Na2Ga11O17 (space group R-3m, no. 166) by r2SCAN -> B0 121 GPa
HBO2 (space group C2) by r2SCAN -> B0 75 GPa
Mg5ZrTa2N8 (space group P-1, no. 2) by r2SCAN -> B0 201 GPa
BaW6Br11Cl3 (space group R3, no. 146) by r2SCAN -> B0 8 GPa
silver aluminum sulfide (AgAlS2) (space group P3m1, no. 156) by r2SCAN+rVV10 -> B0 88 GPa
Pd5TlTe2 (space group I4/mmm, no. 139) by r2SCAN+rVV10 -> B0 49 GPa
ScGa2RhO6 (space group P-3m1, no. 164) by r2SCAN -> B0 216 GPa
Ga3GeCN3 (space group Pmn21) by r2SCAN -> B0 190 GPa
K2Se3 (space group Cmce) by r2SCAN -> B0 31 GPa
InSb2Se4Cl (space group C2/m, no. 12) by r2SCAN -> B0 23 GPa
ZrGe2O6 (space group P-31m, no. 162) by r2SCAN -> B0 236 GPa
Zr2Co6B (space group Fm-3m, no. 225) by r2SCAN -> B0 210 GPa
Sr3PbTe4 (space group R-3m, no. 166) by r2SCAN+rVV10 -> B0 38 GPa
LiCu2Bi7Sb2 (space group R3m, no. 160) by r2SCAN+rVV10 -> B0 41 GPa
HgGaAlSiAs4 (space group Pc, no. 7) by r2SCAN+rVV10 -> B0 74 GPa
Ba6NiIn2 (space group P-62m) by PBEsol -> B0 17 GPa
NaIrSe2 (space group R-3m, no. 166) by r2SCAN+rVV10 -> B0 66 GPa
Rb3Ag2GaS4 (space group P2_1/c, no. 14) by r2SCAN+rVV10 -> B0 23 GPa
Ni5AlTe2 (space group I4/mmm, no. 139) by r2SCAN+rVV10 -> B0 50 GPa
HfSnO3 (space group R-3, no. 148) by r2SCAN -> B0 30 GPa
HfTaCP (space group Pnnm) by PBEsol -> B0 228 GPa
SnSb2Te4 (space group P2/m, no. 10) by r2SCAN+rVV10 -> B0 38 GPa; vs observed: SnSb2Te4 (R-3m): bulk modulus 31.6 GPa (300 K, high-pressure powder XRD)
CoMn3N4 (space group C2/m, no. 12) by r2SCAN -> B0 242 GPa
Cu2AuVSe4 (space group P-42c, no. 112) by r2SCAN -> B0 38 GPa